compound; space group; case; functional; remark; result; measured
Mg2AlVO6; R3; -; HSE06; -; "calculated Eg (direct) 3.603 eV; harmonic mean of the directional hole effective masses 1.355 m_e"; -
Al2SrO4; P21, monoclinic; ε_biax = -1.5% in the (010) plane; revM11; -; "calculated Eg (direct) 11.67 eV; median ħω of optical transitions 19.40 eV"; unstrained Al2SrO4 (P21): band gap = 6.5 eV
Mo2WS6; -; atomically thin sheet; evGW0@PBEsol; -; calculated Eg (direct) 2.747 eV; -
ordered Sn0.25Si0.75O2; C2, monoclinic; -; HSE06@PBE; -; calculated Eg (direct) 5.426 eV; -
SnSbF5; P1, triclinic; -; HSEsol; -; calculated Eg (direct) 4.830 eV; -
BiTiBaNaO6; F-43m, cubic; ε_biax = -0.5% in the (001) plane; r²SCAN; doubtful: two programs disagree under PBEsol; calculated Eg (direct) 1.235 eV; -
C40 CrSi2; P6222; -0.75% biaxial strain in the (0001) plane; LC-ωPBE; -; calculated Eg (direct) 6.175 eV; unstrained CrSi2 (P6222): smallest direct gap = 0.67 eV (optical absorption)
Sn3Pb3STe5; Cm; -1.6% biaxial strain in the (001) plane; r²SCAN; -; calculated Eg (direct) 0.547 eV; -
Pb3SiO5; I4/mcm; -; RS-DDH; -; calculated Eg (direct) 2.920 eV; -
Sc2S3; Fddd; -0.8% uniaxial strain along [001]; LC-ωPBE; -; calculated Eg (direct) 6.669 eV; unstrained Sc2S3 (Fddd): band gap = 2.8 eV
Zn3PbCd6S2Te8; P1; -; HSE06; -; calculated Eg (direct) 1.596 eV; -
MgTe; P42/mnm, tetragonal; [100] axis strained by +1%, remaining dimensions unchanged; RS-DDH; -; "calculated Eg (direct) 3.544 eV; median ħω of optical transitions 6.147 eV"; unstrained MgTe (F-43m): band gap = 3.5 eV (quoted in the Experimental column of Table 1)
In3Al5Sb7As; R3m; -; GW (G0W0@r2SCAN); -; calculated Eg (direct) 0.465 eV; -
C10H7Cl2NO3S; P-1, triclinic; -; DD-RSH-CAM; -; calculated Eg (direct) 5.674 eV; -
CdZnGe2As4; I-4; -; TPSSh; -; calculated Eg (direct) 0.572 eV; -
Ta3NbO10; Cm; at 4 GPa; HSE06; -; calculated Eg (direct) 3.358 eV; -